Task: estimate the DFT-HSE06 result for HgBe2ZnS2Se2 [Cmm2].
Answer: volume 19.7 Å³/atom

Q: What does DFT-r2SCAN give for Ta$_2$WAl$_9$ [Fmmm, No. 69]?
A: The volume is 15.4 Å³/atom.

Task: estimate the DFT-PBEsol result for stannite Ag$_2$ZnSnS$_4$ ((001) biaxial strain, ε = +1.5%).
Answer: volume 22.5 Å³/atom

Task: estimate the DFT-HSE06 result for MgScNiCu [F$\bar{4}$3m, No. 216] (remark: doubtful: it includes the strain energy of another functional's geometry).
Answer: energy of formation -0.26 eV/atom

Q: What does MACE-MPA-0 (machine-learned potential) give for MnIr [Cmmm] (remark: not the ground state)?
A: The volume is 13.8 Å³/atom.
Measurements on MnIr (P4/mmm) find a volume of 13.53 Å³/atom (diffraction).

Task: estimate the DFT-HSE06 result for LaYO$_2$H$_2$ [P$\bar{4}$m2, No. 115] ((1+1) SL).
Answer: hole mass (harmonic mean over directions) 1.561 m_e, shear modulus (Hill average) 68.78 GPa, Young's modulus (Hill average) 173.3 GPa, Poisson's ratio (Hill average) 0.260, longitudinal speed of sound in a polycrystal 6.302 km/s and transverse speed of sound in a polycrystal 3.591 km/s

Q: What does DFT-r2SCAN give for Ti$_3$Se$_3$S$_2$Te [P1, No. 1] (remark: doubtful: it includes the strain energy of another functional's geometry)?
A: The energy of formation is -1.29 eV/atom.

Q: What does DFT-r2SCAN give for SrPt2As2 [I4/mmm]?
A: The density is 10.09 g/cm³, the mean distance to the nearest neighbour is 2.687 Å, the lattice constant a is 4.669 Å, the lattice constant c is 9.473 Å and the mean distance from the Sr site to its 18 nearest neighbours is 3.443 Å.

Task: estimate the DFT (LDA) result for SrAlInSnO6 [R3] (remark: doubtful: it includes the strain energy of another functional's geometry).
Answer: energy of mixing from SrIn2SnO6 and SrAl2SnO6 in the R3 structure 0.437 meV/atom

Q: What does BLYP give for CaVO2H [P4/mmm] (remark: not the ground state; doubtful)?
A: The volume is 10.8 Å³/atom.

Q: What does DFT-PBEsol give for Sr$_4$AsI$_5$ [C2/m, No. 12]?
A: The lowest optical phonon at the zone centre (negative if imaginary) is 25.59 cm⁻¹.

Task: estimate the PET-OMat-S+D3(BJ) (machine-learned potential) result for ordered GaTe0.25Se0.25S0.5 [Cm].
Answer: bulk modulus 29 GPa

Task: estimate the DD-RSH-CAM result for CsKLi2ZrSe4 [P2].
Answer: calculated band gap 4.35 eV

Task: estimate the DFT-HSE06 result for CdZn$_4$S$_5$ [R3m, No. 160].
Answer: calculated band gap 2.70 eV
When CdZn4S5 (alloy, F-43m) is measured, the band gap is 3.25 eV (film, 190 nm, optical absorption).

Task: estimate the CAM-B3LYP result for YNbO$_4$ [P2/c, No. 13] (external pressure of 7.5 GPa).
Answer: calculated smallest direct gap 8.620 eV
In the lab, YNbO4 (C2/c) at ambient pressure shows an optical gap of 4.4 eV (luminescence excitation spectrum).

Task: estimate the DFT-r2SCAN result for Ca$_2$AuAg [P4/mmm, No. 123].
Answer: resistivity from phonons at 300 K (in the basal plane) 11.44 μΩ cm, resistivity from phonons at 300 K (along c) 11.66 μΩ cm, electron-phonon coupling constant λ 0.383 and electrons' mean free path at 300 K 8.869 nm